Computed values

1. tetragonal Ba₂TlSbO₆ [I4/m], at 12 GPa: HSE06 hybrid DFT calculated Eg (direct) 2.184 eV
2. orthorhombic MgCd₂S₃ [Immm]: WC calculated Eg (direct) 0.640 eV
3. orthorhombic Ba₂In₂O₅ [Ima2], +1.2% uniaxial strain along [100]: r²SCAN+D4 calculated Eg (direct) 1.369 eV [lab value: Ba2In2O5 (Ima2): optical gap = 2.94 eV (at an unstated temperature, by diffuse reflectance spectroscopy, on a polycrystal)]
4. trigonal Hf₃S₃SeTe₂ [P31m], +2.25% shear strain between [11-20] and [0001]: optB88-vdW calculated Eg (direct) 1.018 eV
5. SnPbSe2 [P63mc]: DD-r²SCANH calculated Eg (direct) 1.785 eV
6. hexagonal GaAl₂N₃ [P6₃mc], at 8 GPa: DFT (PBEsol) calculated Eg (direct) 3.441 eV [lab value: GaAl2N3 (alloy, P63mc): band gap = 4.87 eV (film, optical transmittance and reflectance)]
7. AgHS [Aem2]: DFT-LDA (remark: doubtful: it relaxed to a cell whose proportions differ from the given one's by over 8%) calculated Eg (direct) 2.012 eV
8. triclinic ordered RuAl₀.₇₅In₂.₂₅ [P1], +1.2% biaxial strain in the (001) plane: TPSSh calculated Eg (direct) 0.924 eV
9. monoclinic SnPtS₃Se [Cm]: DSH calculated Eg (direct) 1.949 eV
10. Sn2PtS3Se3 [Cm], +2% biaxial strain in the (001) plane, other dimensions held: HSE06 hybrid DFT calculated Eg (direct) 1.808 eV
11. tetragonal Sr₄PbSe₅ [I4/m], on the lattice of Sr4PbS5: rev-vdW-DF2 calculated Eg (direct) 2.212 eV
12. tetragonal B₂PAs [I4̄2d], +1.6% biaxial strain in the (100) plane: DFT (PBEsol) calculated Eg (direct) 1.288 eV
13. rhombohedral RbBiSeTe [R3m], on the lattice of RbBiSTe: DD-RSH-CAM calculated Eg (direct) 2.089 eV
14. monoclinic ordered GeS₀.₅Te₁.₅ [Cm]: MS-B86bl calculated Eg (direct) 0.381 eV
15. rhombohedral YTlSe₂ [R3̄m]: GLLB-SC calculated Eg (direct) 3.154 eV
16. monoclinic CsLiSnBr₄Cl₂ [C2], -3% biaxial strain in the (001) plane: DD-RSH-CAM calculated Eg (direct) 5.367 eV